DFT results

Q: What does GGA-PBEsol give for lithium niobate-type TiFeO3?
A: The ΔE_f is -2.27 eV per atom.
Experimentally, TiFeO3 (ilmenite, R-3) has a formation enthalpy of -1233.3 kJ/mol (298 K).

Task: estimate the GGA-PBEsol result for ordered TaSi0.5Ge0.5 (Pmm2).
Answer: ΔE_f -0.27 eV per atom

Q: What does TPSS give for ordered Hf0.5Ti0.5N (Cm) (remark: doubtful: it includes the strain energy of another functional's geometry)?
A: The ΔE_f is -1.82 eV per atom.

Task: estimate the GGA-PBE result for La3Ni8Si6 (Fmmm).
Answer: ΔE_f -0.68 eV per atom

Task: estimate the PET-MAD-S 1.6 (machine-learned potential) result for HfNbN2 (P4/mmm).
Answer: ΔE_f -1.52 eV per atom

Q: What does WC give for ferroelectric LiNbO3 (R3c) (remark: doubtful: it includes the strain energy of another functional's geometry)?
A: The ΔE_f is -2.62 eV per atom.
As measured, it has a formation enthalpy of -1342 kJ/mol (rhombohedral, powder, 298 K, oxide melt solution calorimetry with thermochemical cycle).

Task: estimate the AM05 result for LaBiAl2O6 (P42/mcm) (remark: doubtful: it includes the strain energy of another functional's geometry).
Answer: ΔE_f -2.74 eV per atom

Task: estimate the GGA-PBE result for YW6P4Cl4 (P-1).
Answer: ΔE_f -0.31 eV per atom

Q: What does GGA-PBEsol give for layered perovskite Sr2MoO4 (I4/mmm)?
A: The ΔE_f is -2.62 eV per atom.

Q: What does GGA-PBEsol give for Zr3NbN4 (Pm-3m)?
A: The ΔE_f is -1.77 eV per atom.

Task: estimate the PBE+U result for Li2AgCrF6 (P21/c).
Answer: ΔE_f -2.75 eV per atom

Task: estimate the DFT-LDA result for IrRu3Si4 (Pm) (remark: doubtful: it includes the strain energy of another functional's geometry).
Answer: ΔE_f -0.62 eV per atom